## PdCo2 (space group P-3m1)
GGA-PBEsol results
remark: without LO-TO splitting
highest zone-center phonon frequency: 298 cm-1

## PdPt3Ge4 (space group #6)
LAK results
remark: doubtful: it includes the strain energy of another functional's geometry
formation energy: -0.4 eV/atom

## cubic strontium stannate, under uniaxial strain of -1% in the [111] direction
TPSS results
volume: 14 Å³/atom
observed: unstrained SrSnO3 (Pnma): volume = 13.07 Å³/atom (diffraction)

## InGa2P3 (space group #8)
HSE06@PBE results
calculated band gap: 1.9 eV

## InGaO3 (space group #8)
MACE-MPA-0+D3(BJ) (machine-learned potential) results
remark: without LO-TO splitting
highest zone-center phonon frequency: 714 cm-1

## ordered Cd0.75Zn0.25S0.75Se0.25 (space group #6), under uniaxial strain of +0.75% in the [010] direction
DFT-LDA results
calculated band gap: 1.3 eV

## Co3Pd4Sn4 (space group P3m1)
revTPSS results
remark: doubtful: it includes the strain energy of another functional's geometry
formation energy: -0.3 eV/atom

## Nb5Si3 (space group P63/mcm), -2% biaxial strain in the (11-20) plane
GGA-PBEsol results
remark: doubtful: the average over energy may be far from the value at the Fermi level itself, and can even change the other way
density of states within about 0.4 eV of the Fermi level: 0.679 states/eV per atom

## YTaO4 (space group P-4m2)
r²SCAN results
remark: doubtful: it includes the strain energy of another functional's geometry
formation energy: -3.4 eV/atom
observed: YTaO4 (M' monoclinic, P2/c): formation enthalpy = -2067 kJ/mol (powder, 298 K, oxide melt solution calorimetry with literature oxide enthalpies)

## TaVS2Se2 (space group P3m1), at 1.5 GPa
PBE+D3(BJ) results
lattice constant a: 3.283 Å
lattice constant c: 11.89 Å
density: 6.792 g/cm³
mean distance to the nearest neighbour: 2.443 Å
mean distance from the V site to its 6 nearest neighbours: 2.424 Å

## CsRbAgAuCl6 (space group #216)
MACE-MPA-0 (machine-learned potential) results
remark: without LO-TO splitting
highest zone-center phonon frequency: 241 cm-1

## CoNi6Cu (space group #123), under uniaxial strain of -0.8% in the [001] direction
GGA-PBEsol results
lattice constant a: 3.484 Å
lattice constant c: 6.892 Å
density: 9.422 g/cm³
mean distance to the nearest neighbour: 2.439 Å
shortest distance from Cu to its first shell of neighbours: 2.463 Å
longest distance from Cu to its first shell of neighbours: 2.469 Å

## SnCdO2 (space group #129)
SevenNet-0 (machine-learned potential) results
remark: doubtful: it includes the strain energy of another functional's geometry
formation energy: -1.0 eV/atom

## ordered WTaS0.5Te3.5 (space group #8)
GGA-PBE results
calculated band gap: 0.0 eV

## lithium chloride (space group #186)
DFT-LDA results
volume: 19 Å³/atom
observed: LiCl (Fm-3m): volume = 17.00 Å³/atom (diffraction)

## TaW2MoTe8 (space group #25)
optB88-vdW results
volume: 28 Å³/atom

## ordered K0.4Na0.6Br (space group #139)
GGA-PBE results
remark: doubtful: it includes the strain energy of another functional's geometry
formation energy: -1.7 eV/atom

## B1 magnesium oxide
HSE06@PBE results
calculated band gap: 6.6 eV
observed: band gap = 7.7 eV (approximate)

## In7GaP4As4 (space group Pmm2), +1.6% biaxial strain in the (001) plane, other dimensions held
GGA-PBE results
mean distance to the nearest neighbour: 2.587 Å
shortest distance from As to its first shell of neighbours: 2.539 Å
longest distance from As to its first shell of neighbours: 2.697 Å

## ordered NiAs0.5Sb0.5 (space group #187), 6 GPa
optB88-vdW results
density of states within about 0.2 eV of the Fermi level: 0.544 states/eV per atom
mean Fermi velocity: 5.724 10⁵ m/s

## ordered PbS0.5Se0.5 (space group #25)
PET-OMat-S (machine-learned potential) results
formation energy: -0.5 eV/atom

## L12 Fe3Ga (space group #221)
GGA-PBE results
volume: 12 Å³/atom
observed: volume = 12.45 Å³/atom (diffraction)

## Na2Zn2CSe (space group #99), under uniaxial strain of -1.2% in the [001] direction
HSE06@PBE results
calculated smallest direct gap: 1.367 eV

## rock-salt BaS (space group Fm-3m)
LAK results
volume: 34 Å³/atom
observed: volume = 32.58 Å³/atom (diffraction)